Computed values

A S atom occupying a Se lattice site (SSe) (site 2 of 4) in Ga1 In7 Se4 Te4 [Pm, monoclinic] (x_S = 25%) was studied in HSE06+D3(BJ), where its calculated max. energy gap near EF equals 0.738 eV and its calculated energy gap between occupied and unoccupied states equals 0.738 eV.

A Sn atom occupying a Si lattice site (SnSi) in Cu2 Se2 Si1 Te2 Zn1 [Fmm2, orthorhombic] (site fraction 1/4) was studied in sX-LDA, where its calculated max. energy gap near EF equals 0.574 eV and its calculated energy gap between occupied and unoccupied states equals 0.574 eV.

A S atom occupying an O lattice site (SO) (next to 2 Fe and 2 Ti) in Fe1 O5 Ti2 [P-1, triclinic] (site fraction 1/20) was studied in HSE06 (remark: doubtful), where its calculated max. energy gap near EF equals 1.689 eV.

Within HSE06, a Se atom occupying an O lattice site (SeO) in Bi2 O2 Te1 [I4/mmm, tetragonal] (site fraction 1/10) is found to have a calculated max. energy gap near EF of 0.550 eV and a calculated energy gap between occupied and unoccupied states of 0.550 eV.

Cl6 Sn1 Zr1 [R-3, rhombohedral] was studied in HSE06, where its calculated max. energy gap near EF equals 3.058 eV and its calculated energy gap between occupied and unoccupied states equals 3.058 eV.

A neutral Ni antisite on the Pt site (NiPt) in Ca1 Ni1 O8 Pt3 [R-3m, rhombohedral] (cell size N_atoms = 26) was studied in HSE06, where its calculated max. energy gap near EF equals 1.871 eV, its calculated energy gap between occupied and unoccupied states equals 1.871 eV, its net spin magnetisation per cell equals 4 μB and its maximum atom-resolved spin moment equals 1.764 μB.

Within DSH, delafossite AgAlO2 [R-3m] is found to have a calculated max. energy gap near EF of 3.276 eV and a calculated energy gap between occupied and unoccupied states of 3.276 eV. Experiment gives AgAlO2 (R-3m) an optical gap of 3.6 eV (powder, diffuse reflectance).

chalcopyrite CdGeP2 [I-42d, tetragonal] was studied in MGGAC, where its calculated max. energy gap near EF equals 1.988 eV and its calculated energy gap between occupied and unoccupied states equals 1.988 eV. Experiment gives CdGeP2 (I-42d) a band gap of 1.8 eV.

Within HSE06+D3(BJ), a neutral O vacancy (VO) (next to 1 Mg and 3 Sn) in Cd1 Mg1 O6 Sn4 [Cm, monoclinic] (cell size N_atoms = 36) is found to have a calculated max. energy gap near EF of 1.226 eV and a calculated energy gap between occupied and unoccupied states of 1.226 eV.

S substituting for O in CaScAsO [Pmma] (1 in 8) was studied in HISS, where its calculated max. energy gap near EF equals 0.973 eV and its calculated energy gap between occupied and unoccupied states equals 0.973 eV.

Si substituting for Ga (next to 1 In and 3 Se) in In2GaTeSe2 [P3m1] (16.7% Si) was studied in HSE06+D3(BJ), where its calculated max. energy gap near EF equals 0.307 eV and its calculated energy gap between occupied and unoccupied states equals 0.000 eV.

A S atom occupying an O lattice site (SO) in Ag1 C1 N1 O1 [P2_1/m, monoclinic] (site fraction 1/8) was studied in GW (G₀W₀@PBEsol), where its calculated max. energy gap near EF equals 2.880 eV and its calculated energy gap between occupied and unoccupied states equals 2.880 eV.

Na3Sr3La3O2F16 [P1] (close pair) was studied in HSE06, where its calculated max. energy gap near EF equals 5.983 eV, its calculated energy gap between occupied and unoccupied states equals 5.983 eV and its pair interaction energy (negative = attractive) equals -1.704 eV.

Within HSE06+D3(BJ), a neutral S vacancy (VS) in Hf3 S2 Se6 Ti1 [C2/m, monoclinic] (cell size N_atoms = 36) is found to have a calculated max. energy gap near EF of 1.009 eV and a calculated energy gap between occupied and unoccupied states of 0.000 eV.

As substituting for Se (next to 5 Cd and 1 Mg) in MgCd2Se3 [C2/m] (1 in 18) was studied in r2SCAN, where its calculated max. energy gap near EF equals 0.345 eV and its calculated energy gap between occupied and unoccupied states equals 0.000 eV.

Within HSE06, Au3 K1 Na2 P2 [R-3m, rhombohedral] is found to have a calculated max. energy gap near EF of 0.987 eV and a calculated energy gap between occupied and unoccupied states of 0.987 eV.